formula	symmetry	method	remark	result	lab value
trigonal Se	P3221	r²SCAN+D3	-	theoretical minimum direct band gap 1.28 eV	smallest direct gap = 1.95 eV (at an unstated temperature)
orthorhombic HfAu₃	Pmmn	r²SCANh	-	unit cell dimension a 4.837 Å; unit cell dimension b 6.033 Å; lattice constant c 4.902 Å	-
rhombohedral trirhenium nonachloride	R3̄m	optB88-vdW	-	atomic volume 25.6 Å^3/atom	volume = 26.13 Å³/atom (diffraction)
manganese(II) aluminate spinel	Fd3̄m	r2SCAN	-	shear modulus (isotropic average) 82.7 GPa; E_iso 218 GPa; ν (polycrystalline) 0.318; elastic stiffness constant C11 277 GPa; elastic stiffness constant C12 162 GPa; elastic stiffness constant C13 162 GPa	shear modulus = 88.7 GPa (single crystal, Brillouin scattering), C11 = 271.3 GPa (single crystal, Brillouin scattering), C12 = 164.8 GPa (single crystal, Brillouin scattering)
Ca3Fe2Si3O12	Ia-3d	RPBE	-	atomic volume 11.7 Å^3/atom	volume = 10.95 Å³/atom (200 K, diffraction)
pyromorphite (lead chloride phosphate)	-	r2SCAN	of the electrons alone, at long wavelengths	refractive index 2.02; n_max − n_min 8.16e-05	refractive index = 2.058 (pyromorphite, at 589 nm), size of the birefringence = 0.008 (pyromorphite, single crystal, at 589 nm)
Heusler Co2TiAl	Fm-3m	r²SCAN+D4	-	formation energy from the elements -0.61 eV/atom	formation enthalpy = -220 kJ/mol (powder, 298 K, high-temperature direct synthesis calorimetry)
beta-plumbic oxide	P4₂/mnm	revPBE	-	theoretical energy band gap 0.00 eV	optical gap = 1.7 eV (β)
BiTeI	P3m1	PBE	-	maximum Gamma-point phonon wavenumber with the LO-TO correction 147 cm^-1	-
AlB2-type scandium diboride	P6/mmm	PBE	-	atomic volume 10.0 Å^3/atom	volume = 10.08 Å³/atom (diffraction)
rock-salt CaO	Fm-3m	r2SCAN	-	long-wavelength transverse optical (TO) phonon frequency 284 cm^-1	zone-centre TO phonon = 295 cm⁻¹
NbNi3	Pmmn	MS2	-	unit cell dimension a 4.196 Å; unit cell dimension b 5.048 Å; lattice constant c 4.506 Å	a = 4.26, b = 5.116, c = 4.565 Å (diffraction, on the paper's own axes)
Ba(IO3)2·H2O	C2/c	vdW-DF2	-	unit cell dimension a 13.575 Å; unit cell dimension b 8.234 Å; lattice constant c 9.213 Å; crystallographic angle β 131.18 degrees	b = 7.981 Å (single crystal, 295 K, single-crystal X-ray diffraction, on the paper's own axes)
6H-Ba₃ZnSb₂O₉	-	r²SCAN+D4	-	atomic volume 14.3 Å^3/atom	volume = 14.29 Å³/atom (diffraction)
trigonal barium nickel tantalate	P3̄m1	r²SCAN+rVV10	-	atomic volume 13.4 Å^3/atom	volume = 13.53 Å³/atom (diffraction)
monoclinic chromous sulfide	C2/c	r2SCAN	-	atomic volume 16.7 Å^3/atom	CrS (P63/mmc): volume = 14.81 Å³/atom (diffraction)